{"compound": "BiRhSe", "space_group": "Pbca, no. 61", "method": "DFT-HSE06", "calculated energy gap [eV]": 0.6}
{"compound": "N2OSrW", "space_group": "P3_1, no. 144", "method": "rev-vdW-DF2", "calculated energy gap [eV]": 1.0}
{"compound": "HfK2O3", "space_group": "Pmc2_1, no. 26", "method": "r²SCAN0", "calculated energy gap [eV]": 5.4}
{"compound": "AgInS2 (silver indium sulfide)", "space_group": "P4_12_12, no. 92", "measured": "AgInS2 (phase not stated): band gap 1.9 eV", "method": "DFT-r2SCAN", "calculated energy gap [eV]": 1.0}
{"compound": "Pb2ZrTiO6 (PZT 50/50)", "space_group": "P4mm, no. 99", "method": "DFT-r2SCAN", "calculated energy gap [eV]": 2.8}
{"compound": "cristobalite-like boron phosphate", "method": "DD-RSH-CAM", "calculated energy gap [eV]": 12.4}
{"compound": "O7Si2Tl2", "space_group": "C2/m, no. 12", "method": "DFT-HSE06", "calculated energy gap [eV]": 2.6}
{"compound": "Ni2TaBO6", "space_group": "Pnma", "method": "r²SCAN+U", "calculated energy gap [eV]": 3.8}
{"compound": "CoReSi3", "space_group": "Pbcn, no. 60", "method": "DFT-r2SCAN", "calculated energy gap [eV]": 0.0}
{"compound": "CaCo2NiO6", "space_group": "C2/m, no. 12", "method": "DD-r²SCANH", "calculated energy gap [eV]": 2.5}
{"compound": "SiTe4Tl2Zn", "space_group": "I-42m, no. 121", "method": "DFT-HSE06", "calculated energy gap [eV]": 1.0}
{"compound": "Bi3Ge3LaS9Se3", "space_group": "R3c, no. 161", "method": "DFT-HSE06", "calculated energy gap [eV]": 2.1}
{"compound": "Te4TlY", "space_group": "I4/mcm, no. 140", "method": "DFT-HSE06", "calculated energy gap [eV]": 0.5}
{"compound": "O8Ti3Zr", "space_group": "P2, no. 3", "method": "r²SCANh", "calculated energy gap [eV]": 4.1}
{"compound": "CdO2Zn", "space_group": "P3m1, no. 156", "method": "DFT-HSE06", "calculated energy gap [eV]": 1.5}
{"compound": "AlLiO6Te2", "space_group": "R3, no. 146", "method": "HSE06+D3", "calculated energy gap [eV]": 4.5}
{"compound": "AlBe2F14H4InNNa2Tl3", "space_group": "P1, no. 1", "method": "DFT-HSE06", "calculated energy gap [eV]": 4.9}
{"compound": "Ga(IO3)3 (gallium iodate)", "space_group": "P6_3, no. 173", "measured": "band gap 3.94 eV (powder, optical measurement)", "method": "HSE06+D3", "calculated energy gap [eV]": 5.0}
{"compound": "C4GeSi3", "space_group": "Pmc2_1, no. 26", "method": "DFT-HSE06", "calculated energy gap [eV]": 3.1}
{"compound": "SnP2O7 (tin(IV) pyrophosphate)", "space_group": "P6_3/m, no. 176", "method": "an optimally tuned hybrid with spin-orbit coupling", "calculated energy gap [eV]": 8.4}
{"compound": "Au3GdO6", "space_group": "C2/c, no. 15", "method": "HSEsol", "calculated energy gap [eV]": 3.0}
{"compound": "AlCu2GaSe5Zn", "space_group": "P1, no. 1", "method": "DD-RSH-CAM with spin-orbit coupling", "calculated energy gap [eV]": 2.3}
{"compound": "TeSeO4", "space_group": "P21", "method": "DD-r²SCANH with spin-orbit coupling", "calculated energy gap [eV]": 4.7}
{"compound": "Ga3La2Mg14", "space_group": "R-3m, no. 166", "method": "DFT-r2SCAN", "calculated energy gap [eV]": 0.0}
{"compound": "Fe3GaGeTe3", "space_group": "R3m, no. 160", "method": "DFT-r2SCAN", "calculated energy gap [eV]": 0.0}
{"compound": "CaCrF3LaO4", "space_group": "Cc, no. 9", "method": "DFT-HSE06", "calculated energy gap [eV]": 4.2}
{"compound": "HgLiS4Ta", "space_group": "I-4, no. 82", "method": "DD-r²SCANH with spin-orbit coupling", "calculated energy gap [eV]": 2.4}
{"compound": "Te2O5 (ditellurium pentoxide)", "space_group": "C2/c, no. 15", "method": "DFT-HSE06", "calculated energy gap [eV]": 3.4}
{"compound": "O6RuTa2", "space_group": "P4_2/mnm, no. 136", "method": "DFT-HSE06", "calculated energy gap [eV]": 2.2}
{"compound": "ZrGeO4", "space_group": "I41/a", "method": "DFT-HSE06", "calculated energy gap [eV]": 5.8}
{"compound": "Ga4Al2Sb5As", "space_group": "P3m1", "method": "DFT-HSE06", "calculated energy gap [eV]": 0.6}
{"compound": "EuS6Ta2W", "space_group": "Amm2, no. 38", "method": "DFT-HSE06", "calculated energy gap [eV]": 1.6}